Task: estimate the r²SCAN result for P replacing Se (P<sub>Se</sub>) (site 1 of 3) in SrHgGeSe<sub>4</sub> in Ama2, no. 40 (substituted fraction x = 1/16).
Answer: lattice constant a 10.87 Å, lattice constant b 10.88 Å, lattice constant c 6.714 Å, mean distance from the doped site to its 2 nearest neighbours 2.359 Å and change in volume per atom -0.447 %

Q: What does r²SCAN give for BaZn<sub>2</sub>Sb<sub>2</sub> in P-3m1, no. 164?
A: The lattice constant a is 4.575 Å, the lattice constant c is 8.019 Å, the density is 5.844 g/cm³, the mean distance to the nearest neighbour is 2.878 Å and the shortest distance between two atoms is 2.726 Å.

Task: estimate the r²SCAN result for Pb replacing Sb (Pb<sub>Sb</sub>) in AgSbTe<sub>2</sub> in I4<sub>1</sub>/amd, no. 141 (substituted fraction x = 1/8) (remark: doubtful: the k-mesh, or the interpolation on it, may be too coarse).
Answer: lattice constant a 8.661 Å and lattice constant c 12.15 Å

Task: estimate the r²SCAN result for Ta<sub>3</sub>Au in P4/mmm, no. 123.
Answer: lattice constant a 3.376 Å, lattice constant c 6.244 Å, density 17.26 g/cm³, mean distance to the nearest neighbour 2.838 Å and shortest distance between two atoms 2.824 Å

Q: What does r²SCAN give for UReB3 in P63/mmc?
A: The lattice constant a is 5.062 Å and the lattice constant c is 5.096 Å.
In the lab, UReB3 (P63/mmc) shows a = 5.083, c = 5.095 Å (diffraction).

Q: What does r²SCAN give for Ga replacing As (Ga<sub>As</sub>) (5-fold site) in LaRhCoAs<sub>2</sub> in P4/nmm, no. 129 (12.5% Ga-doped)?
A: The lattice constant a is 4.253 Å, the lattice constant c is 9.635 Å, the mean distance from the doped site to its 5 nearest neighbours is 2.545 Å and the change in volume per atom is 0.581 %.

Task: estimate the r²SCAN result for Ga4Al11SiP4Sb12 in Cm.
Answer: lattice constant a 13.85 Å, lattice constant b 16.89 Å and lattice constant c 10.07 Å

Task: estimate the r²SCAN result for B replacing C (B<sub>C</sub>) in cubic ZrC (substituted fraction x = 1/16).
Answer: lattice constant a 4.722 Å, mean distance from the doped site to its 6 nearest neighbours 2.397 Å and change in volume per atom 0.664 %

Q: What does r²SCAN give for Zr substituting for Hf in MgHf2Ga9 in P4/mmm (1 in 8)?
A: The lattice constant a is 4.061 Å, the lattice constant c is 12.43 Å, the mean distance from the doped site to its 12 nearest neighbours is 2.904 Å and the change in volume per atom is 0.155 %.

Task: estimate the r²SCAN result for quadruple perovskite YV<sub>4</sub>Cu<sub>3</sub>O<sub>12</sub>.
Answer: lattice constant a 7.289 Å
Measurements on YV4Cu3O12 (Im-3) find a = 7.288 Å (polycrystal).

Q: What does r²SCAN+D3(BJ) give for P replacing Se (P<sub>Se</sub>) (site 1 of 2) in 4H(b)-TaSe<sub>2</sub> (substituted fraction x = 1/24)?
A: The lattice constant a is 3.467 Å, the lattice constant c is 25.03 Å, the mean distance from the doped site to its 3 nearest neighbours is 2.439 Å and the change in volume per atom is -0.567 %.

Task: estimate the HSE result for S replacing Se (S<sub>Se</sub>) (next to 3 Bi) in Sn<sub>2</sub>Bi<sub>3</sub>InSe<sub>8</sub> in C2/m, no. 12 (12.5% S-doped).
Answer: lattice constant a 13.75 Å, lattice constant b 4.102 Å, lattice constant c 15.58 Å, mean distance from the doped site to its 3 nearest neighbours 2.732 Å and change in volume per atom -0.933 %